DFT (PBEsol) gives Zr4PSe5 (No. 12) (under biaxial strain of +1.6% in the (001) plane) an average volume per atom of 22.7 A^3/atom.
Experiment gives C4H8I4Sn (P-421c) at ambient pressure a volume of 19.25 Å³/atom (298 K, diffraction). CHGNet 0.3.0+D3(BJ) (machine-learned potential) predicts that C4H8I4Sn (No. 114) (under 6 GPa) has an average volume per atom of 13.9 A^3/atom.
DFT (r2SCAN) gives AgCO3 (No. 167) (under biaxial strain of +2% in the (0001) plane) an average volume per atom of 11.5 A^3/atom.
DFT (r2SCAN) predicts that SrPbW2O8 (I-4) has an average volume per atom of 14.9 A^3/atom.
SevenNet-0 (machine-learned potential) predicts that TaNb5Mo6 (Immm) (-3% biaxial strain in the (100) plane) has an average volume per atom of 16.8 A^3/atom.
DFT (r2SCAN) gives Al6Si5 (No. 167) (under 10 GPa) an average volume per atom of 17.4 A^3/atom.
DFT (PBEsol) predicts that LaInS2 (No. 166) (under biaxial strain of -1.5% in the (0001) plane) has an average volume per atom of 27.1 A^3/atom.
DFT (r2SCAN) predicts that Hf3IrAg2Al3 (No. 189) (under 12 GPa) has an average volume per atom of 16.6 A^3/atom.
DFT (PBEsol) predicts that Pd4Cu3Sn2 (No. 12) (under biaxial strain of -1% in the (100) plane) has an average volume per atom of 14.6 A^3/atom.
PET-OMat-S (machine-learned potential) predicts that Mg2C3 (Pnnm) (+1% biaxial strain in the (001) plane) has an average volume per atom of 13.0 A^3/atom.
SOGGA gives Cu4CdHgSn2Te8 (Amm2) (at 8 GPa) an average volume per atom of 26.0 A^3/atom.
DFT (r2SCAN) predicts that Mn5Ga2Al (No. 139) (remark: not the ground state; doubtful: it relaxed to a cell whose proportions differ from the given one's by over 8%) has an average volume per atom of 13.9 A^3/atom.
In the lab, As4S3 (Pnma) at ambient pressure shows a volume of 26.08 Å³/atom (diffraction). HSE06+D3 gives dimorphite (As4S3) (Pnma) (at 1.5 GPa) an average volume per atom of 24.6 A^3/atom.
When Co (Fm-3m) is measured, the volume is 11.13 Å³/atom (diffraction). EAM (force field) predicts that beta-cobalt has an average volume per atom of 11.3 A^3/atom.
PET-OMat-S (machine-learned potential) predicts that CaRuCuSi2 (No. 119) (under biaxial strain of -0.5% in the (001) plane) has an average volume per atom of 16.5 A^3/atom.
hybrid DFT (HSE06) gives TiNiSi3 (Cmmm) an average volume per atom of 14.0 A^3/atom.
rev-vdW-DF2 predicts that GaAs5 (No. 9) has an average volume per atom of 23.6 A^3/atom.
As measured, H2NiO2 (P-3m1) has a volume of 7.80 Å³/atom (293 K, diffraction). DFT-LDA gives H2NiO2 (No. 164) an average volume per atom of 6.9 A^3/atom.
DFT (r2SCAN) predicts that IrCo2PdGa4 (No. 12) (ordered variant in R-3m) has an average volume per atom of 13.2 A^3/atom.
DFT (r2SCAN) gives HfNiGe (Pnma) an average volume per atom of 15.1 A^3/atom.
DFT (r2SCAN) gives LaYSbBi (No. 160) an average volume per atom of 33.4 A^3/atom.
PET-OMat-S (machine-learned potential) gives U2Rh2Sn (No. 127) (under biaxial strain of +4.5% in the (001) plane) an average volume per atom of 21.3 A^3/atom.
DFT (r2SCAN) predicts that Pb2Zn3S5 (No. 160) (under 1.5 GPa) has an average volume per atom of 24.0 A^3/atom.
DFT (r2SCAN) predicts that Sc4IrCu2Zn (No. 166) has an average volume per atom of 17.2 A^3/atom.